| crystal | symmetry | case | functional | result | experiment |
|---|---|---|---|---|---|
| boron nitride (BN) | - | ultrathin sheet | GFN1-xTB (tight binding) | average in-plane Young's modulus of the sheet 261.4 N/m | - |
| Y2TaNbO8 | C2 | +0.75% uniaxial strain along [001] | PBEsol | lowest optical phonon frequency at Γ (imaginary shown as negative) 122.4 cm-1 | - |
| palladium monosilicide (PdSi) | Pm-3m | at a pressure of 1.5 GPa | PBEsol | atomic volume 13.7 Å3/atom | PdSi (Pnma) at ambient pressure: volume 14.65 Å³/atom (diffraction) |
| InLi2Ni | F-43m | (111) biaxial strain, ε_∥ = +2.4%, ε_⊥ = 0 | LDA | electronic DOS in a window of about ±0.2 eV centered on the Fermi energy 0.464 states/eV per atom; Fermi-surface average of v_F 6.760 10⁵ m/s; E(ε) − E(0) 9.240 meV/atom; mean in-plane stress σ_∥ (positive = tensile) 4.022 GPa | - |